According to DFT (PBE), NbBiLi2O6 (space group R-3) has a calculated smallest direct gap of 1.818 eV.
When WSSe (alloy, P63/mmc) is measured, the optical gap is 1.77 eV (1 layer, micro-photoluminescence peak). According to HSE06@PBE, WSSe (space group P3m1) (+1.5% strain applied along the [11-20] axis) has a calculated smallest direct gap of 1.367 eV.
In the lab, GaP0.5As0.5 (alloy, F-43m) shows a smallest direct gap of 2.04 eV (polycrystal, 1e+17 carriers per cm³, 300 K, electroreflectance). According to HSE06@PBE, ordered GaP0.5As0.5 (space group P3m1) (ε_biax = +1.6% in the (0001) plane) has a calculated smallest direct gap of 1.345 eV.
When unstrained ReSSe (alloy, P-1) is measured, the optical gap is 1.39 eV (exciton peak in optical absorption). At the HSE06@PBE level, ReSSe (space group P-1) (ε_biax = -2% in the (001) plane) shows a calculated smallest direct gap of 1.898 eV.
As measured, MgSiO3 (enstatite, Pbca) has a band gap of 8.8 eV (300 K, normal-incidence specular reflectance). According to HSE06@PBE, magnesium metasilicate perovskite has a calculated smallest direct gap of 7.894 eV.
According to HSE06@PBE, MgCd2SeTe2 (space group P3m1) (-0.8% uniaxial strain along [1-100]) has a calculated smallest direct gap of 1.593 eV.
According to DFT-LDA, ordered Sr0.5Ca0.5ZrO3 (space group P4/mmm) has a calculated smallest direct gap of 3.539 eV.
At the HSE06@PBE level, ordered Ge2.5Si0.5N4 (space group Pm) (+2.25% strain applied along the [010] axis) shows a calculated smallest direct gap of 3.630 eV.
Experimentally, unstrained WSe2 (P63/mmc) has a smallest direct gap of 1.69 eV (0 K, reflectance of the A exciton). According to PBE0@PBE, 2H-tungsten diselenide (ε_biax = -1.2% in the (0001) plane) has a calculated smallest direct gap of 3.029 eV.
At the B3LYP level, barium hafnium sulfide (space group Pm-3m) shows a calculated smallest direct gap of 2.403 eV.
According to HSE06@PBE, PbSnO2 (space group P4mm) (+1.2% biaxial strain in the (001) plane) has a calculated smallest direct gap of 2.470 eV.
In experiments on Cd0.5Zn0.5S0.5Se0.5 (wurtzite, P63mc), the band gap is 2.45 eV (film, 300 K, optical transmission). According to DFT-LDA, ordered Cd0.5Zn0.5S0.5Se0.5 (space group P3m1) has a calculated smallest direct gap of 0.794 eV.